First-principles data

In experiments on HfO2 (phase not stated), the electron affinity is 2.5 eV. We ran HSE06@PBE on the (100) surface plane of ferroelectric orthorhombic HfO$_2$ (slab thickness = 7.8 Å) and found that its electron affinity χ is 2.4 eV.
We ran TPSS on the (110) surface plane of Pb$_2$TeS (space group P4/mmm, #123) (slab thickness = 9.5 Å) and found that its electron affinity χ is 4.0 eV.
When the (100) surface plane of CSi$_2$ (space group Imm2, #44) (slab thickness = 8.0 Å) is calculated with RPBE, the electron affinity χ is 4.9 eV.
In experiments on the (110) surface of InP (F-43m), the electron affinity is 4.4 eV ((110) face, derived from the photoelectric threshold). When the (110) surface plane of InP (slab thickness = 8.3 Å) is calculated with PBEsol, the electron affinity χ is 4.0 eV.
As measured, CdTe (zinc blende, F-43m) has an electron affinity of 4.3 eV. We ran PBEsol on the (10$\bar{1}$0) surface plane of cinnabar-type CdTe (slab thickness = 5.3 Å) and found that its electron affinity χ is 4.1 eV.
When the (110) surface of GaP (F-43m) is measured, the electron affinity is 3.74 eV ((110) face, photoemission ionisation energy less the band gap). When the (110) surface plane of GaP (slab thickness = 3.8 Å) is calculated with r²SCAN, the electron affinity χ is 3.7 eV.
In the lab, ZnO (P63mc) shows an electron affinity of 4.3 eV. We ran PBEsol+D3 on the (110) surface plane of B3 ZnO (slab thickness = 4.8 Å) and found that its electron affinity χ is 3.9 eV.
When a sheet of Mg$_2$BrCl$_3$ (space group C2/m, #12) (number of layers: 2) is calculated with HSE06, the electron affinity χ is 2.0 eV.